As measured, AlSb (F-43m) has a Poisson's ratio of 0.26 (polycrystal, 298 K), a Knoop hardness of 4 GPa, a longitudinal speed of sound of 4.91 km/s, a transverse speed of sound of 2.84 km/s and a Debye temperature of 292 K. We ran r2SCAN on aluminium antimonide (AlSb) (space group Pa3̄, #205) and found that its Poisson's ratio (Hill average) is 0.223, its Vickers hardness (empirical estimate) is 5.607 GPa, its longitudinal speed of sound in a polycrystal is 4.775 km/s, its transverse speed of sound in a polycrystal is 2.853 km/s and its elastic Debye temperature is 313.1 K.

We ran HSE06 on NbRh₄Al (space group F4̄3m, #216) (using the NbCo₄Al cell parameters) and found that its Poisson's ratio (Hill average) is 0.367, its longitudinal speed of sound in a polycrystal is 8.533 km/s, its transverse speed of sound in a polycrystal is 3.915 km/s and its elastic Debye temperature is 578.5 K.

When vacancy-ordered double perovskite Rb₂SeBr₆ is calculated with r2SCAN, the Poisson's ratio (Hill average) is 0.272, the longitudinal speed of sound in a polycrystal is 2.461 km/s, the transverse speed of sound in a polycrystal is 1.378 km/s and the elastic Debye temperature is 141.9 K.

We ran r2SCAN on MoGa₁₂ (space group Im3̄, #204) (remark: doubtful) and found that its Poisson's ratio (Hill average) is 0.230, its longitudinal speed of sound in a polycrystal is 4.884 km/s, its transverse speed of sound in a polycrystal is 2.893 km/s and its elastic Debye temperature is 366.1 K.

We ran PBEsol on V₂WFe (space group Fm3̄m, #225) and found that its Poisson's ratio (Hill average) is 0.297, its longitudinal speed of sound in a polycrystal is 6.124 km/s, its transverse speed of sound in a polycrystal is 3.289 km/s and its elastic Debye temperature is 467.7 K.

We ran PBEsol on MnTcF₆ (space group Fm3̄m, #225) (magnetic ordering: ferromagnetic) and found that its Poisson's ratio (Hill average) is 0.345, its longitudinal speed of sound in a polycrystal is 5.857 km/s, its transverse speed of sound in a polycrystal is 2.845 km/s and its elastic Debye temperature is 378.0 K.

We ran B3LYP on cubic sodium metatantalate (space group Pm3̄m, #221) and found that its Poisson's ratio (Hill average) is 0.259, its longitudinal speed of sound in a polycrystal is 7.372 km/s, its transverse speed of sound in a polycrystal is 4.206 km/s and its elastic Debye temperature is 599.9 K.

When Cs₂PdH₆ (space group Fm3̄m, #225) is calculated with WC, the Poisson's ratio (Hill average) is 0.308, the longitudinal speed of sound in a polycrystal is 2.428 km/s, the transverse speed of sound in a polycrystal is 1.278 km/s and the elastic Debye temperature is 158.2 K.

When LuCu₆O₈ (space group Fm3̄m, #225) is calculated with r2SCAN, the Poisson's ratio (Hill average) is 0.367, the longitudinal speed of sound in a polycrystal is 5.920 km/s, the transverse speed of sound in a polycrystal is 2.715 km/s and the elastic Debye temperature is 388.7 K.

When ordered Sc₀.₂₅Al₀.₇₅N (space group P4̄3m, #215) is calculated with SG4, the Poisson's ratio (Hill average) is 0.316, the longitudinal speed of sound in a polycrystal is 9.320 km/s, the transverse speed of sound in a polycrystal is 4.839 km/s and the elastic Debye temperature is 717.9 K.

When BaP₂HfO₆ (space group R3̄m, #166) (using the BaB₂HfO₆ cell parameters) is calculated with r2SCAN, the Poisson's ratio (Hill average) is 0.344, the longitudinal speed of sound in a polycrystal is 5.403 km/s, the transverse speed of sound in a polycrystal is 2.636 km/s and the elastic Debye temperature is 375.6 K.

When unstrained HfO2 (phase not stated) is measured, the Poisson's ratio is 0.25 (bulk value). When hafnium(IV) oxide (HfO₂) (space group Fm3̄m, #225) (using the NpO₂ cell parameters) is calculated with rVV10+U, the Poisson's ratio (Hill average) is 0.288.

We ran PBEsol on ScIr2Al (space group Fm-3m) and found that its Poisson's ratio (Hill average) is 0.270, its longitudinal speed of sound in a polycrystal is 5.351 km/s, its transverse speed of sound in a polycrystal is 3.002 km/s and its elastic Debye temperature is 405.8 K.

When Lu6In2N (space group Fm-3m) is calculated with PBEsol, the Poisson's ratio (Hill average) is 0.235, the longitudinal speed of sound in a polycrystal is 3.586 km/s, the transverse speed of sound in a polycrystal is 2.111 km/s and the elastic Debye temperature is 247.0 K.

When ScAuPd₄ (space group F4̄3m, #216) is calculated with r2SCAN, the Poisson's ratio (Hill average) is 0.333, the longitudinal speed of sound in a polycrystal is 4.622 km/s, the transverse speed of sound in a polycrystal is 2.315 km/s and the elastic Debye temperature is 303.1 K.

Experimentally, HfNiSn (F-43m) has a Poisson's ratio of 0.223 (half-Heusler, polycrystal, hot-pressed). When hafnium nickel stannide half-Heusler is calculated with PBEsol, the Poisson's ratio (Hill average) is 0.248, the longitudinal speed of sound in a polycrystal is 4.840 km/s, the transverse speed of sound in a polycrystal is 2.801 km/s and the elastic Debye temperature is 351.1 K.